How well do first-principles methods describe Pr8B7Cl7 (P-1)?

Volume. Calculations give 20.83 Å³/atom with r2SCAN. Experiment gives 20.08 Å³/atom (diffraction).